Calculated properties

According to HSE06@PBE, the (11-20) surface of w-BN (space group P63mc) (5.1 Å film) has a computed E_g^dir of 5.427 eV. Measurements on BN (hexagonal (h-BN), P63/mmc) find a smallest direct gap of 6.45 eV (film, doped, 300 K, photocurrent excitation spectroscopy).
At the DFT (LDA) level, MgZnO2 (space group P4/mmm, No. 123) shows a computed E_g^dir of 2.873 eV. Measurements on MgZnO2 (alloy, P63mc) find a band gap of 4.5 eV (film).
According to DFT (PBE), Ta substituting for Ti (site 1 of 2) in WTi3O8 (space group Cmmm) (1 in 6) has a substitution energy E_sub of 1.23 eV.
At the DFT (r2SCAN) level, a neutral H interstitial in half-Heusler TiCoSb (space group F-43m) (24-atom cell, from the pure elements) shows a formation enthalpy of 1.31 eV.
According to DFT (PBEsol), HfSi7C8 (space group Pm, No. 6) has a computed maximum gap around the Fermi energy of 1.690 eV and a computed E_LUMO − E_HOMO of 1.690 eV.
According to DFT (PBEsol), neutral Va(S) in Pb3S2Se (space group Immm, No. 71) (30-atom simulation cell) has a mean radial displacement of the defect's first coordination shell (positive outward) of -0.033 angstrom and a max. displacement of host atoms of 0.095 angstrom.
According to DFT (PBE), the (100) surface plane of orthorhombic TiNiSi (space group Pnma, No. 62) (12.2 Å thin film) (remark: doubtful: it includes the strain energy of another functional's geometry) has a surface formation energy of 2.68 J/m2.
According to DFT (PBE), GeSi3C3Sn (space group Pm, No. 6) has a mean Ge–neighbor distance (3 nearest neighbors) of 2.527 angstrom.
At the DFT (r2SCAN) level, the (110) surface plane of L21 Ru2FeSn (6.5 Å thin film) shows a mean density of states in a window of roughly ±0.2 eV centred on E_F of 0.824 states/eV per atom, a spin polarization P close to the Fermi level of 7.17 % and a maximum local spin moment of 3.289 μ_B.
According to PBE0, N(C) (site 1 of 2) in HfC (space group P63mc, No. 186) (25% N substitution) has a computed E_LUMO − E_HOMO of 0.000 eV.
At the DFT (r2SCAN) level, SnGeSe4 (space group C2/m, No. 12) shows a computed E_g^dir of 0.477 eV.
According to DFT (PBEsol), a two-dimensional crystal of ScSbTe3 has a unit-cell edge length a of 4.139 angstrom, a cell parameter along the b axis of 7.253 angstrom and a thickness between the outermost atoms of 7.193 angstrom.
At the DFT (r2SCAN) level, Te(Br) in Be2YN2Br (space group P-6m2, No. 187) (substituted fraction x = 1/4) shows a unit-cell edge length a of 3.097 angstrom, a lattice parameter c of 9.077 angstrom, an average distance from the dopant site to its 2 nearest neighbors of 2.403 angstrom and a volume change per atom of 0.420 %.
According to DFT (PBEsol), the (010) surface plane of NbMn (space group Cmmm, No. 65) (11.1 Å thin film) has a surface formation energy of 2.25 J/m2.
At the DFT (PBEsol) level, the (10-10) surface of Sc2AlN3 (space group P-3m1) (5.4 Å film) (remark: doubtful: it includes the strain energy of another functional's geometry) shows a surface formation energy of 2.63 J/m2.
According to HSE06@PBE, the (11-20) surface plane of Ca3SSe2 (space group P-6m2, No. 187) (8.2 Å thin film) has a computed E_g^dir of 3.273 eV.
According to HSEsol, BaSrTi2O6 (space group Amm2, No. 38) has a computed maximum gap around the Fermi energy of 3.200 eV and a computed E_LUMO − E_HOMO of 3.200 eV. Measurements on Ba0.5Sr0.5TiO3 (alloy, Pm-3m) find an optical gap of 3.05 eV (film, spin-coated at 5500 rpm on Si, annealed at 850 C, Tauc plot from reflectance).
According to PET-OMat-S (machine-learned potential), Sn(Sc) (site 1 of 3) in Sc5GaN6 (space group C2/m, No. 12) (substituted fraction x = 1/10) has a substitution energy E_sub of 5.27 eV.
At the DFT (LDA) level, Sn3CGe2 (space group F222) shows a computed band gap of 0.00 eV.
At the vdW-DF-C09 level, Pb substituting for Al in AlBN2 (space group P3m1) (1 in 9) (remark: doubtful: it includes the strain energy of another functional's geometry) shows a substitution energy E_sub of 9.07 eV.
At the DFT (LDA) level, neutral Va(Ta) (site 1 of 2) in Ta2NbVN4 (space group Cm, No. 8) (24-atom simulation cell) shows a mean density of states in a window of roughly ±0.4 eV centred on E_F of 0.307 states/eV per atom, a spin polarization P close to the Fermi level of 13.82 %, a total magnetization of the cell of 0.968 μ_B and a maximum local spin moment of 0.684 μ_B.
At the PW91 level, L10 MnGa (space group P4/mmm) shows a computed band gap of 0.00 eV.
At the DFT (PBEsol) level, the (110) surface plane of YHg (space group Pm-3m, No. 221) (13.0 Å thin film) shows a mean density of states in a window of roughly ±0.2 eV centred on E_F of 1.048 states/eV per atom.
At the rev-vdW-DF2 level, Sb(Sn) in romarchite (SnO) (6.25% Sb substitution) shows a unit-cell edge length a of 3.836 angstrom, a lattice parameter c of 4.747 angstrom, an average distance from the dopant site to its 4 nearest neighbors of 2.127 angstrom and a volume change per atom of -2.543 %.
According to DFT (PBE), O(N) (site 2 of 4) in Mg2GeSiN4 (space group Pc, No. 7) (substituted fraction x = 1/16) has a substitution energy E_sub of -0.52 eV.
According to DFT (PBEsol), Al substituting for Sn in SnS2 (space group Fd-3m) (25% Al) has a unit-cell edge length a of 10.16 angstrom, an average distance from the dopant site to its 6 nearest neighbors of 2.423 angstrom and a volume change per atom of -5.609 %.
According to DFT (LDA), a two-dimensional crystal of SnGeSSe (space group Pmc21, No. 26) (number of layers: 1) has a formation energy per atom of -0.20 eV atom⁻¹.
At the DFT (PBEsol) level, the (100) surface plane of Ta2W (space group Fmmm, No. 69) (6.4 Å thin film) shows a mean density of states in a window of roughly ±0.2 eV centred on E_F of 1.435 states/eV per atom.
At the PBE+D3(BJ) level, the (11-20) surface plane of GeSi2C2Sn (space group P3m1, No. 156) (5.2 Å thin film) (remark: doubtful: it includes the strain energy of another functional's geometry) shows a surface formation energy of 1.23 J/m2.
At the DFT (r2SCAN) level, the (100) surface plane of HfTi3 (space group Imm2, No. 44) (9.0 Å thin film) shows a workfunction of 3.27 eV.
According to PBEsol+D3, a two-dimensional crystal of BiTeI (space group P63mc, No. 186) (2 layers thick) (remark: doubtful) has an EA of 3.85 eV.
At the DFT (PBEsol) level, the (100) surface plane of rutile VO2 (space group P42/mnm, No. 136) (9.2 Å thin film) (remark: doubtful: it includes the strain energy of another functional's geometry) shows a surface formation energy of 0.82 J/m2.